We ran PET-MAD-S 1.6 (machine-learned potential) on rhombohedral Sc₂InAlN₄ in R3m and found that its bulk modulus is 214 GPa. When cubic BaSrTiSnO₆ in F-43m is calculated with MACE-MPA-0 (machine-learned potential), the bulk modulus is 150 GPa. We ran r2SCAN meta-GGA on silver subfluoride (Ag₂F) in P-3m1 and found that its bulk modulus is 96 GPa. We ran MACE-MPA-0 (machine-learned potential) on trigonal Cd₃MgS₂Se₂ in P3m1 and found that its bulk modulus is 46 GPa. We ran SevenNet-l3i5 (machine-learned potential) on InGa2Al3P6 in Cm and found that its bulk modulus is 73 GPa. We ran EAM (force field) on tetragonal Fe₉Pt₂Co in P4/mmm and found that its bulk modulus is 220 GPa. We ran PBE+D3(BJ) on Nb2S3Se in P3m1 and found that its bulk modulus is 55 GPa. When cubic rubidium cadmium tribromide in Pm-3m is calculated with GGA-PBEsol, the bulk modulus is 30 GPa. When LuAl3C3 in P63/mmc is calculated with GGA-PBEsol, the bulk modulus is 171 GPa. We ran MACE-MPA-0 (machine-learned potential) on hexagonal Co₄GeSn in P-6m2 and found that its bulk modulus is 182 GPa. When monoclinic HfZrCl₈ in P2 is calculated with PET-OMat-S+D3(BJ) (machine-learned potential), the bulk modulus is 11 GPa. When tetragonal In₂GaN₃ in I4/mmm (on the lattice of Sc2GaN3) is calculated with GGA-PBEsol, the bulk modulus is 272 GPa. We ran PET-MAD-S 1.6 (machine-learned potential) on tetragonal Sn₃C₂Ge in I-4m2 and found that its bulk modulus is 79 GPa. We ran GFN1-xTB (tight binding) on monoclinic PdNi₃Si₄ in Pm (remark: doubtful: it relaxed to a cell whose proportions differ from the given one's by over 8%) and found that its bulk modulus is 100 GPa. In experiments on WO3 (P21/c), the bulk modulus is 27 GPa. We ran GGA-PBE on ReO3-type tungstia and found that its bulk modulus is 232 GPa. Experimentally, GaP (F-43m) has a bulk modulus of 88.7 GPa. We ran PET-OMAD-S (machine-learned potential) on wurtzite gallium monophosphide in P6₃mc and found that its bulk modulus is 77 GPa.